* Pt3NiGe2Si2 [Pm]: SevenNet-0 (machine-learned potential) shear modulus (Hill average) 30.44 GPa, Young's modulus (Hill average) 85.75 GPa
* FeCo₂Pt₃Ni₂ [P4mm]: MACE-MPA-0 (machine-learned potential) shear modulus (Hill average) 86.74 GPa, Young's modulus (Hill average) 229.1 GPa, elastic constant C11 364.5 GPa, elastic constant C12 109.2 GPa, elastic constant C13 182.8 GPa, elastic constant C33 246.1 GPa
* ZnIrAs₂ [R3m]: MACE-MPA-0 (machine-learned potential) shear modulus (Hill average) 7.31 GPa, Young's modulus (Hill average) 21.01 GPa, elastic constant C11 58.32 GPa, elastic constant C12 45.13 GPa, elastic constant C13 55.28 GPa, elastic constant C33 101.6 GPa
* ZnGeN₂ [R3m], on the lattice of ZnSiN2: PET-MAD-S 1.6 (machine-learned potential) shear modulus (Hill average) 92.50 GPa, Young's modulus (Hill average) 247.3 GPa, elastic constant C11 413.7 GPa, elastic constant C12 191.1 GPa, elastic constant C13 151.5 GPa, elastic constant C33 457.3 GPa
* wurtzite SiGe [P63mc]: GFN1-xTB (tight binding) shear modulus (Hill average) 37.59 GPa, Young's modulus (Hill average) 96.76 GPa, energy relative to the P3m1 structure 8.97 meV/atom
* In₃P₂Sb [I-4m2]: SevenNet-l3i5 (machine-learned potential) shear modulus (Hill average) 23.77 GPa, Young's modulus (Hill average) 60.99 GPa, elastic constant C11 78.59 GPa, elastic constant C12 24.18 GPa, elastic constant C13 34.86 GPa, elastic constant C33 77.49 GPa
* Hg2SeTe [P-4m2], on the lattice of Cd2SeTe: DFT-PBE (remark: doubtful) shear modulus (Hill average) 9.88 GPa, Young's modulus (Hill average) 27.49 GPa, elastic constant C11 61.87 GPa, elastic constant C12 27.75 GPa, elastic constant C13 37.47 GPa, elastic constant C33 51.18 GPa
* Ge3BrI5 [P3m1]: optB88-vdW shear modulus (Hill average) 8.60 GPa, Young's modulus (Hill average) 22.20 GPa, elastic constant C11 38.34 GPa, elastic constant C12 12.85 GPa, elastic constant C13 9.39 GPa
* ordered Hf₀.₅Zr₀.₅GeO₄ [P2]: MACE-MPA-0 (machine-learned potential) shear modulus (Hill average) 47.00 GPa, Young's modulus (Hill average) 128.6 GPa, Poisson's ratio (Hill average) 0.368, longitudinal speed of sound in a polycrystal 6.143 km/s, transverse speed of sound in a polycrystal 2.809 km/s, elastic Debye temperature 404.9 K
* GaAl₂B₂As₅ [Imm2]: DFT-PBEsol shear modulus (Hill average) 55.45 GPa, Young's modulus (Hill average) 138.1 GPa, Poisson's ratio (Hill average) 0.245, Vickers hardness (empirical estimate) 8.373 GPa, longitudinal speed of sound in a polycrystal 5.978 km/s
* HfZrAlN₃ [P3m1]: SevenNet-l3i5 (machine-learned potential) shear modulus (Hill average) 104.4 GPa, Young's modulus (Hill average) 276.5 GPa, elastic constant C11 406.1 GPa, elastic constant C12 217.6 GPa, elastic constant C13 175.1 GPa, elastic constant C33 419.8 GPa
* CuSrH₃ [Pm-3m]: PET-OMat-S (machine-learned potential) shear modulus (Hill average) 40.83 GPa, Young's modulus (Hill average) 101.5 GPa, elastic constant C11 107.9 GPa, elastic constant C12 44.83 GPa, elastic constant C44 48.56 GPa, Poisson's ratio (Hill average) 0.243
* AlB2-type NbB₂: PET-MAD-S 1.6 (machine-learned potential) shear modulus (Hill average) 161.5 GPa, Young's modulus (Hill average) 381.0 GPa, elastic constant C11 430.4 GPa, elastic constant C12 72.88 GPa, elastic constant C13 127.6 GPa, elastic constant C33 282.4 GPa [measured: Young's modulus 637 GPa (ε, AlB2 type)]
* LuAgPF [R3m]: PET-MAD-S 1.6+D3(BJ) (machine-learned potential) shear modulus (Hill average) 39.86 GPa, Young's modulus (Hill average) 105.0 GPa, elastic constant C11 160.1 GPa, elastic constant C12 90.29 GPa, elastic constant C13 58.25 GPa, elastic constant C33 136.5 GPa
* zinc-blende AlP [F-43m]: DFT-PBEsol shear modulus (Hill average) 45.49 GPa, Young's modulus (Hill average) 116.2 GPa, elastic constant C11 127.8 GPa, elastic constant C12 66.29 GPa, elastic constant C44 59.17 GPa
* chalcopyrite CdSnAs₂ [I-42d]: DFT (LDA) (remark: doubtful) shear modulus (Hill average) 26.54 GPa, Young's modulus (Hill average) 69.21 GPa, elastic constant C11 83.02 GPa, elastic constant C12 47.47 GPa, elastic constant C13 47.00 GPa, elastic constant C33 80.57 GPa [measured: Young's modulus 75 GPa]
* zinc-blende GaN [F-43m]: DFT-PBE shear modulus (Hill average) 101.2 GPa, Young's modulus (Hill average) 253.5 GPa, elastic constant C11 251.6 GPa, elastic constant C12 130.8 GPa, elastic constant C44 142.9 GPa [measured: C11 285 GPa (4.7 K, picosecond acoustics); GaN (F-43m): Young's modulus 293 GPa (film, Berkovich nanoindentation), C12 149 GPa (film, 515 nm, 295 K, surface Brillouin scattering), C44 157.7 GPa (film, 515 nm, 295 K, surface Brillouin scattering); GaN (P63mc): shear modulus 123 GPa (isotropic average of measured elastic constants)]
* AgCuGeS3 [Cm]: SevenNet-l3i5 (machine-learned potential) shear modulus (Hill average) 18.49 GPa, Young's modulus (Hill average) 50.47 GPa
* CuZnO₂ [P3m1]: MACE-MPA-0 (machine-learned potential) shear modulus (Hill average) 24.48 GPa, Young's modulus (Hill average) 69.00 GPa, elastic constant C11 169.0 GPa, elastic constant C12 123.3 GPa, elastic constant C13 96.46 GPa, elastic constant C33 171.1 GPa
* HgO [P3₁21]: MACE-MPA-0 (machine-learned potential) shear modulus (Hill average) 13.80 GPa, Young's modulus (Hill average) 35.53 GPa, energy relative to the zinc blende structure -108.4 meV/atom, Poisson's ratio (Hill average) 0.288, longitudinal speed of sound in a polycrystal 2.157 km/s, transverse speed of sound in a polycrystal 1.177 km/s
* CaZnRh4O8 [F-43m]: MACE-MPA-0 (machine-learned potential) shear modulus (Hill average) 28.96 GPa, Young's modulus (Hill average) 81.62 GPa, elastic constant C11 173.4 GPa, elastic constant C12 138.2 GPa, elastic constant C44 40.37 GPa
* Mn₆FeNi [Pm-3]: SevenNet-l3i5 (machine-learned potential) shear modulus (Hill average) 84.71 GPa, Young's modulus (Hill average) 224.6 GPa, elastic constant C11 367.9 GPa, elastic constant C12 138.6 GPa, elastic constant C44 69.06 GPa, Poisson's ratio (Hill average) 0.326
* Na₂CdPb [F-43m]: PET-MAD-S 1.6 (machine-learned potential) shear modulus (Hill average) 14.53 GPa, Young's modulus (Hill average) 37.03 GPa, elastic constant C11 37.07 GPa, elastic constant C12 22.48 GPa, elastic constant C44 22.98 GPa, Poisson's ratio (Hill average) 0.274
* CoPd3SiGe3 [Pm]: MACE-MPA-0 (machine-learned potential) shear modulus (Hill average) 49.88 GPa, Young's modulus (Hill average) 132.7 GPa
* Ga3PSb2 [Imm2]: DFT-PBEsol shear modulus (Hill average) 36.66 GPa, Young's modulus (Hill average) 91.36 GPa
* Nb₃WO₈ [C2/m]: SevenNet-0 (machine-learned potential) (remark: doubtful: it relaxed to a cell whose proportions differ from the given one's by over 8%) shear modulus (Hill average) 53.56 GPa, Young's modulus (Hill average) 146.8 GPa
* BaPbSn₂O₆ [P4/mmm]: MACE-MPA-0 (machine-learned potential) shear modulus (Hill average) 79.00 GPa, Young's modulus (Hill average) 198.8 GPa, elastic constant C11 241.8 GPa, elastic constant C12 85.85 GPa, elastic constant C13 82.47 GPa, elastic constant C33 248.3 GPa
* ordered InP₀.₅As₀.₅ [Pm]: DFT-PBEsol shear modulus (Hill average) 28.70 GPa, Young's modulus (Hill average) 74.33 GPa, Poisson's ratio (Hill average) 0.295, Vickers hardness (empirical estimate) 4.333 GPa, longitudinal speed of sound in a polycrystal 4.354 km/s, transverse speed of sound in a polycrystal 2.348 km/s
* HfTaNbC3 [P-3m1], P-3m1 order with 33% unlike pairs: PET-OMat-S (machine-learned potential) shear modulus (Hill average) 180.4 GPa, Young's modulus (Hill average) 443.6 GPa, highest zone-centre vibration of the computed cell 680.4 cm⁻¹, energy relative to the P3m1 order 3.817 meV/atom, Poisson's ratio (Hill average) 0.229, longitudinal speed of sound in a polycrystal 6.665 km/s
* ordered In₀.₅Ga₀.₅P₀.₅Sb₀.₅ [Pmm2], on the lattice of InGaAsSb: MACE-MPA-0 (machine-learned potential) shear modulus (Hill average) 23.70 GPa, Young's modulus (Hill average) 59.38 GPa, Poisson's ratio (Hill average) 0.253, longitudinal speed of sound in a polycrystal 3.904 km/s, transverse speed of sound in a polycrystal 2.246 km/s, elastic Debye temperature 239.5 K
* BiAs [R3m]: DFT-PBEsol shear modulus (Hill average) 26.99 GPa, Young's modulus (Hill average) 68.56 GPa, elastic constant C11 114.5 GPa, elastic constant C12 32.09 GPa, elastic constant C13 30.63 GPa, elastic constant C33 56.99 GPa
* YScAl4N6 [Cm]: PET-OMAD-S (machine-learned potential) shear modulus (Hill average) 77.02 GPa, Young's modulus (Hill average) 200.9 GPa, Poisson's ratio (Hill average) 0.304, longitudinal speed of sound in a polycrystal 8.515 km/s, transverse speed of sound in a polycrystal 4.517 km/s, elastic Debye temperature 657.5 K